Calculated properties

## Pb2CdS2Se [P3m1], neutral S-on-Se antisite, 24-atom cell
r2SCAN meta-GGA results
calculated widest band gap in the vicinity of the Fermi level: 0.958 eV
calculated energy gap between occupied and unoccupied states: 0.958 eV

## Bi$_{2}$Sb$_{2}$Se$_{3}$Te$_{3}$ [No. 8]
PBE+D3(BJ) results
lattice parameter along the a axis: 7.285 Å
b-axis lattice constant: 4.206 Å
unit cell dimension c: 19.57 Å

## dhcp Al [P63/mmc], (0001) surface, 7.0 Å film
DFT (PBEsol) results
workfunction: 3.98 eV
experimental value: Al (phase not stated): work function 4.28 eV (electrode, literature value used for barrier calculation)

## NiFeSi$_{4}$ (11$\bar{2}$0) [No. 166], film 5.7 angstroms in thickness
DFT (PBEsol) results
remark: doubtful
workfunction: 4.86 eV

## MoW$_{2}$Si$_{6}$ [No. 71], Ge substituting for Si (next to 2 Mo, 5 Si and 3 W), doped with 8.33% germanium
DFT (PBE) results
lattice parameter along the a axis: 3.236 Å
b-axis lattice constant: 7.900 Å
unit cell dimension c: 9.713 Å
⟨d$_{NN}$⟩ (dopant site, 10-fold coordination): 2.663 Å
atomic volume change ΔΩ/Ω$_{0}$: 1.057 %

## InPd$_{2}$CaSr [No. 9]
SevenNet-0 (machine-learned potential) results
bulk modulus: 51 GPa

## alpha-quartz SiO2 [P3221], (0001) surface, 9.1 Å film
DFT (PBE) results
E$_{vac}$ − E$_{VBM}$: 8.37 eV
experimental value: SiO2 (amorphous): ionisation energy 9.4 eV

## L12 Pd$_{3}$Co
DFT (PBEsol) results
magnetic moment per atom: 0.79 μ_B/atom
experimental value: Pd3Co (phase not stated): saturation moment per atom 0.84 μB

## siderite (FeCO3) [R-3c], B substituting for C, 25% B
SCAN results
DOS near E$_{F}$ (about ±0.4 eV): 0.505 states/eV per atom
spin polarisation in the vicinity of the Fermi level: -100 %
net μ$_{spin}$ per cell: 17 μB
maximum atom-resolved spin moment: 3.924 μB

## praseodymium indium germanide Pr<sub>2</sub>InGe<sub>2</sub> [P4/mbm, No. 127]
DFT (PBEsol) results
magnetic moment per atom: 0.94 μ_B/atom

## Pb2SSe [P4/mmm], (110) surface, 6.0 Å film
HSE03 results
electron affinity (EA): 2.69 eV

## WMoSi4 [Cmme], (110) surface, 7.8 Å film
r2SCAN meta-GGA results
workfunction: 4.89 eV

## ilmenite-type NaNbO3 [R-3], (10-11) surface, 8.9 Å film
DFT (PBE) results
E$_{vac}$ − E$_{VBM}$: 6.41 eV

## Ni6AuCu2Sn3 [P-3m1], (10-10) surface, 7.3 Å film
DFT (PBE) results
remark: doubtful: it includes the strain energy of another functional's geometry
surface energy per unit area: 1.18 J/m^2

## WZrN$_{2}$ (11$\bar{2}$0) [No. 187], film 5.5 angstroms in thickness
BLYP results
workfunction: 2.99 eV

## NiPtCo [No. 44]
DFT (PBE) results
DOS near E$_{F}$ (about ±0.2 eV): 0.965 states/eV per atom
average Fermi velocity: 3.219 10⁵ m/s
spin polarisation in the vicinity of the Fermi level: -63.34 %
maximum atom-resolved spin moment: 1.966 μB

## MgBeO$_{2}$ (11$\bar{2}$0) [No. 156], film 9.1 angstroms in thickness
r2SCAN meta-GGA results
E$_{vac}$ − E$_{VBM}$: 5.63 eV

## FeCa$_{2}$O$_{3}$Cl [No. 129], two-dimensional (2D) nanosheet, 2 monolayers
PBE+D3(BJ) results
calculated bandgap energy: 0.00 eV
experimental value: bulk FeCa2O3Cl (P4/nmm): optical gap 2.19 eV (from a direct-gap Tauc fit, at an unstated temperature, by optical absorption)

## Al$_{4}$ZnMgO$_{8}$ [No. 216]
MACE-MPA-0 (machine-learned potential) results
modulus of rigidity (Hill average): 98.85 GPa
modulus of elasticity (Hill average): 253.1 GPa
C11: 275.5 GPa
C12: 150.1 GPa
C44: 134.1 GPa

## beta-InCl [Cmcm], neutral Cl vacancy, 24-atom cell
DFT (PBE) results
calculated widest band gap in the vicinity of the Fermi level: 1.176 eV
calculated energy gap between occupied and unoccupied states: 0.000 eV

## W$_{2}$CdZn$_{5}$N$_{8}$ [No. 1]
r2SCAN meta-GGA results
conduction-band effective mass: 0.81 m0

## GeSiN$_{2}$O (010) [No. 9], film 11.2 angstroms in thickness
PBE+D3(BJ) results
calculated bandgap energy: 2.48 eV

## GeSi$_{5}$N$_{8}$ [No. 6], neutral Ge on the Si site (site 5 of 5), supercell of 28 atoms
WC results
calculated widest band gap in the vicinity of the Fermi level: 3.849 eV
calculated energy gap between occupied and unoccupied states: 3.849 eV

## PtPdS$_{2}$ [No. 25], Sb substituting for Pt (site 2 of 2), on 1 of 8 sublattice sites
DFT (PBE) results
calculated energy gap between occupied and unoccupied states: 0.000 eV

## GeCr2SiSe6, neutral Ge-on-Cr antisite in a sheet, 30-atom cell
DFT-LDA results
remark: doubtful: the moment doesn't fit the electron count, so bands are partly filled on this k-mesh
net μ$_{spin}$ per cell: 14.5 μB
maximum atom-resolved spin moment: 3.375 μB

## HfTaCN [R3m], (11-20) surface, 6.3 Å film
DFT (PBEsol) results
nearest-neighbor distance averaged over all atoms: 2.105 Å
slab thickness d between the centres of the outermost atoms: 4.777 Å
min. internuclear distance: 2.045 Å

## InTl (11$\bar{2}$0) [No. 166], film 10.4 angstroms in thickness
DFT (PBE) results
surface energy per unit area: 0.32 J/m^2

## frankdicksonite (BaF$_{2}$), neutral vacant F site, supercell of 24 atoms
DFT (PBE) results
remark: doubtful
net μ$_{spin}$ per cell: 1 μB

## eta2-CuAl (100), film 15.9 angstroms in thickness
r2SCAN meta-GGA results
workfunction: 4.02 eV

## BiSbSeTe$_{2}$, Sn substituting for Sb in a sheet, on 1 of 4 sublattice sites
DFT (PBEsol) results
remark: doubtful
substitution energy E$_{sub}$: 0.08 eV

## W$_{2}$S$_{3}$Se [No. 6], two-dimensional (2D) nanosheet, 2 monolayers
r2SCAN+rVV10 results
remark: doubtful
E$_{vac}$ − E$_{VBM}$: 5.41 eV

## TiWO$_{4}$ (010) [No. 65], film 13.9 angstroms in thickness
DFT-LDA results
DOS near E$_{F}$ (about ±0.2 eV): 0.678 states/eV per atom